Calculated properties

Crystal	Space group	Case	Method	Remark	Result	lab value
Al6GaN7	No. 160	P = 5 GPa	PBE+D3	-	average volume per atom 10.4 A^3/atom	-
AlGa3B2N6	No. 8	P = 2.5 GPa	HSE06@PBE	-	theoretical E_g 4.18 eV	-
HfSnO4	R-3m	at 10 GPa	DFT-PBEsol	-	theoretical direct band gap 2.913 eV	-
Al8Cu3Ir	No. 21	(010) plane strained biaxially by -3%	DFT (r2SCAN)	doubtful	E_strain 21.23 meV per atom	-
NbMn2Al	Fm-3m	-	SevenNet-l3i5 (machine-learned potential)	without LO-TO splitting	top zone-centre optical mode 340 cm-1	-
MgO (magnesium oxide)	-	(001) plane strained biaxially by -1.2%	DFT-PBE	without LO-TO splitting	top zone-centre optical mode 410 cm-1	unstrained MgO (rocksalt, Fm-3m): highest zone-centre phonon 401 cm⁻¹ (powder, IR absorption)
SnZr2Pb3O9	No. 38	using the Pb3Zr2TiO9 cell parameters	DFT-PBE	-	average nearest-neighbor distance 2.112 Å; mean distance d_avg of the 6 nearest atoms from the Sn site 2.073 Å	-
Ta2Ba2O7	No. 227	-	DFT-PBE	without LO-TO splitting	top zone-centre optical mode 774 cm-1	-
Sn5Si3	No. 8	-	DFT-PBEsol	-	formation energy 0.14 eV atom⁻¹	-
H4Pb2CuO4Cl2	No. 99	(001) plane strained biaxially by -1%	DFT-PBEsol	-	average volume per atom 14.1 A^3/atom	unstrained H4Pb2CuO4Cl2 (P4mm): volume 14.63 Å³/atom (diffraction)
InBCO	-	free-standing 2D crystal	PW91	-	theoretical E_g 0.73 eV	-
MoSeTe	No. 6	+1.5% [001] uniaxial strain	rev-vdW-DF2	-	E_strain 0.534 meV per atom; uniaxial normal stress (compression negative) 0.607 GPa	-
PbSiO3 (lead metasilicate)	No. 221	(111) plane strained biaxially by -1.6%	DFT-PBE	-	average volume per atom 10.2 A^3/atom	unstrained PbSiO3 (P2/c): volume 14.93 Å³/atom (diffraction)
SiO2	P6222	-	PBE0@PBE	-	theoretical E_g 8.20 eV	SiO2 (amorphous, fused silica): band gap 9.0 eV (298 K)
WSi3C4	No. 156	-	DFT-PBE	-	average volume per atom 11.1 A^3/atom	-
Hf3Na2Cl8	No. 160	(11-20) plane strained biaxially by +1.5%	PBE0@PBE	-	theoretical direct band gap 1.724 eV	-
matlockite-type yttrium oxychloride	-	strained +1.12% in shear between [001] and [100]	DFT-PBE	-	wavenumber of the lowest-lying optical phonon at the Brillouin zone centre (negative if imaginary) 83.36 cm-1; one-third of the trace of the high-frequency dielectric tensor 4.257; isotropically averaged refractive index n(λ → ∞) 2.063	-
HfTaSiGe	Pmn21	-	PET-OMat-S (machine-learned potential)	-	formation energy -0.30 eV atom⁻¹	-
NbTaY2O8	No. 5	+3% [010] uniaxial strain	MACE-MPA-0 (machine-learned potential)	-	average volume per atom 13.0 A^3/atom	-
HfZrTa2Si4	Pm	-	DFT (LDA)	-	formation energy -0.71 eV atom⁻¹	-
Ga2InN3	No. 119	-2% [001] uniaxial strain	GW (G0W0@PBE)	-	theoretical E_g 1.50 eV	-
CuCrO2 (cuprous chromite)	No. 12	under biaxial strain of +1% in the (001) plane, other dimensions fixed	mBJ	-	maximum local spin moment 2.723 Bohr magnetons	unstrained CuCrO2 (R-3m): ordered moment 2.8 μB (single crystal, for Cr, 5 K, neutron diffraction)
rock-salt BaS	Fm-3m	-	DFT-PBEsol	without LO-TO splitting	top zone-centre optical mode 147 cm-1	highest zone-centre phonon 150 cm⁻¹ (infrared reflection TO mode)
GaInSSe	-	free-standing 2D crystal, -1.5% equibiaxial in-plane strain	DFT-PBEsol	-	average nearest-neighbor distance 2.479 Å; z_max − z_min of the atomic positions 5.074 Å; shortest Ga–neighbor distance in the first coordination shell 2.376 Å; d_max from Ga to its first coordination shell 2.605 Å	-